Computed values

formula & space group & system & measured & method & remark & average volume per atom [Å³/atom] \\
\hline
monoclinic Ru$_{2}$Mo$_{2}$CN & No. 6 & - & - & DFT-PBEsol & - & 11.3 \\
monoclinic ScSeF & No. 12 & - & - & DFT (LDA) & - & 17.0 \\
trigonal Al$_{4}$NP$_{2}$Sb & No. 156 & - & - & DFT-r2SCAN & - & 19.7 \\
TiSi & P4/mmm & - & - & DFT-PBEsol & - & 14.0 \\
monoclinic Sn$_{2}$Pb$_{2}$Se$_{2}$STe & No. 8 & - & - & DFT-HSE06 & - & 29.2 \\
trigonal Y$_{6}$O & No. 162 & - & - & DFT-PBEsol & - & 26.4 \\
monoclinic AlGa$_{4}$As$_{3}$N$_{2}$ & No. 5 & pressurized to 12 GPa & - & DFT-r2SCAN & - & 15.7 \\
tetragonal Fe$_{3}$WSi$_{2}$ & No. 123 & +0.75% uniaxial deformation along [100] & - & SevenNet-0 (machine-learned potential) & - & 11.6 \\
Ag3SbO4 & R3c & - & - & DFT-r2SCAN & - & 15.4 \\
Ir3Al5 & P2/m & - & - & DFT-PBEsol & - & 15.6 \\
MgV2O6 & C2/m & -2.4% uniaxial strain along [100] & unstrained MgV2O6 (C2/m): volume 11.28 Å³/atom (diffraction) & DFT-r2SCAN & doubtful: a label or description may not fit the structure that was computed & 12.7 \\
rhombohedral WY$_{6}$O$_{12}$ & No. 148 & (11$\bar{2}$0) in-plane biaxial strain of -3% & unstrained WY6O12 (R-3): volume 13.48 Å³/atom (diffraction) & DFT-PBEsol & - & 12.8 \\
Li3MgZn6Al2 & R3m & - & - & MACE-MPA-0 (machine-learned potential) & - & 16.5 \\
tetragonal AlZr$_{4}$ & No. 87 & - & - & DFT-r2SCAN & - & 21.7 \\
trigonal Ti$_{4}$CN$_{3}$ & No. 164 & - & - & r2SCAN-L & - & 9.7 \\
tetragonal GaNaS$_{2}$ & No. 140 & - & - & PET-OMat-S (machine-learned potential) & - & 22.5 \\